Within r2SCAN, InAlN₂ (P3m1) (+3% uniaxial strain along [0001]) is found to have a mh* (harmonic average over directions) of 0.457 m_e.
Li₃PS₄ (I-42m) (+1.5% biaxial strain in the (110) plane) was studied in PBE+D3(BJ) (remark: doubtful), where its mh* (harmonic average over directions) equals 1.623 m_e.
Within r2SCAN, NaLaSn₂O₆ (Fm-3m) (at 2.5 GPa) (remark: doubtful) is found to have a mh* (harmonic average over directions) of 1.185 m_e.
beta-Si₃N₄ (+3% biaxial strain in the (11-20) plane) was studied in PBE+D3, where its mh* (harmonic average over directions) equals 1.021 m_e.
CdGa2S4 (Fd-3m) was studied in mBJ, where its mh* (harmonic average over directions) equals 0.834 m_e. Experiment gives CdGa2S4 (I-4) a hole mass of 0.59 m_e (single crystal, 10 K, analysis of measured exciton spectra).
SnGeSeTe (Pmn2₁) (-0.75% uniaxial strain along [100]) was studied in rev-vdW-DF2 (remark: doubtful: the gap is so narrow that the bands may be inverted), where its mh* (harmonic average over directions) equals 0.190 m_e.
Within GFN1-xTB (tight binding), GeSi₅ (P3m1) is found to have a mh* (harmonic average over directions) of 0.356 m_e.
Within LDA, InGa₂AlO₆ (Cm) (-1% uniaxial strain along [001]) (remark: doubtful) is found to have a mh* (harmonic average over directions) of 2.986 m_e.
Within optB86b-vdW, a 2D sheet of WMoSe₄ is found to have a mh* (harmonic average over directions) of 0.544 m_e.
Within RPBE, LaBiSc₂O₆ (R32) is found to have a mh* (harmonic average over directions) of 3.759 m_e.
SiGe (P2₁/m) (-1% biaxial strain in the (001) plane) was studied in GFN1-xTB (tight binding) (remark: doubtful: the gap is so narrow that the bands may be inverted), where its mh* (harmonic average over directions) equals 0.190 m_e.
P-AuBr (-1.5% uniaxial strain along [100]) was studied in revPBE+D3(BJ), where its mh* (harmonic average over directions) equals 0.740 m_e.
Within PBE, ScPb₂SbO₆ (P4/mmm) (+2.4% biaxial strain in the (100) plane) is found to have a mh* (harmonic average over directions) of 0.632 m_e, a strain-induced change in total energy of 12.34 meV/atom and an average of the two in-plane principal stresses (tension taken as positive) of 5.765 GPa.
MgZn3O4 (P3m1) was studied in PBEsol, where its mh* (harmonic average over directions) equals 0.780 m_e.
CsLiPb₂Cl₆ (P4/mmm) was studied in PBE, where its mh* (harmonic average over directions) equals 0.232 m_e.
Within vdW-DF-C09, Cu2Al2S3Se (C2) is found to have a mh* (harmonic average over directions) of 0.560 m_e.
Sb₂SiO₅ (Cmc2₁) was studied in mBJ, where its mh* (harmonic average over directions) equals 2.165 m_e.
Within PBEsol, BaSrZrSnO₆ (P4₂/m) (remark: doubtful) is found to have a mh* (harmonic average over directions) of 2.078 m_e.
Within LDA, Mg₃Zn₅S₈ (Pm) (-2% biaxial strain in the (100) plane) is found to have a mh* (harmonic average over directions) of 0.477 m_e, a strain-induced change in total energy of 6.232 meV/atom and an average of the two in-plane principal stresses (tension taken as positive) of -2.401 GPa.
Pb₂ZrTiO₆ (I4/m) (+3% biaxial strain in the (001) plane) was studied in mBJ, where its mh* (harmonic average over directions) equals 0.694 m_e.
Within rSCAN, Cu₂GaAlSe₄ (I-4) (-1.5% uniaxial strain along [001]) is found to have a mh* (harmonic average over directions) of 0.306 m_e.
InScSi₂O₇ (C2) was studied in PBEsol, where its mh* (harmonic average over directions) equals 2.250 m_e.
InGa₂Al₃N₆ (Cm) was studied in PBE+D3 (remark: doubtful), where its mh* (harmonic average over directions) equals 0.696 m_e.
rock-salt RbBr (Fm-3m) (-3% uniaxial strain along [001], other dimensions held) was studied in r2SCAN+D3(BJ), where its mh* (harmonic average over directions) equals 1.316 m_e, its strain-induced change in total energy equals 5.255 meV/atom and its uniaxial stress σ (positive in tension) equals -1.447 GPa.
Mg₂GeSiO₆ (Cc) (+1.2% uniaxial strain along [010]) was studied in r2SCAN, where its mh* (harmonic average over directions) equals 3.853 m_e, its strain-induced change in total energy equals 0.483 meV/atom and its uniaxial stress σ (positive in tension) equals 1.370 GPa.
YNbO4 (P-4m2) was studied in PBEsol (remark: doubtful), where its mh* (harmonic average over directions) equals 1.369 m_e.
Sc₃InO₆ (R3) was studied in mBJ (remark: doubtful), where its mh* (harmonic average over directions) equals 2.671 m_e.
tetragonal BaTiO₃ (P4mm) (at 2.5 GPa) was studied in MS2 (remark: doubtful), where its mh* (harmonic average over directions) equals 1.186 m_e.
Within GFN1-xTB (tight binding), h-BN (-4.5% biaxial strain in the (0001) plane) (remark: doubtful) is found to have a mh* (harmonic average over directions) of 1.146 m_e.
Within GLLB-SC, Pd₃P₂S₈ (P-3m1) (-3% uniaxial strain along [1-100]) is found to have a mh* (harmonic average over directions) of 1.458 m_e.
A 2D sheet of InGaS₂ was studied in PBE (remark: doubtful), where its mh* (harmonic average over directions) equals 3.989 m_e.
Within r2SCAN+D3(BJ), Rb3Na2Br5 (I4/mmm) is found to have a mh* (harmonic average over directions) of 1.648 m_e.